Computed values

Formula	Symmetry	System	Method	Result	experiment
alpha-Zr₂N₂S	-	uniaxial strain ∥ [0001]: -1.6%	DFT-LDA	computed band-gap energy 0.5 eV	Zr2N2S (P63/mmc): optical gap = 2.9 eV (film, nanostructure, 99 nm, ellipsometry)
Rb₂AsCl₅	I4mm	-	PET-MAD-S 1.6 (machine-learned potential)	VRH shear modulus G 9.37 GPa; polycrystalline Young's modulus (Hill) 23.11 GPa; elastic modulus C11 26.65 GPa; elastic modulus C12 10.41 GPa; elastic modulus C13 8.61 GPa; elastic modulus C33 22.16 GPa	-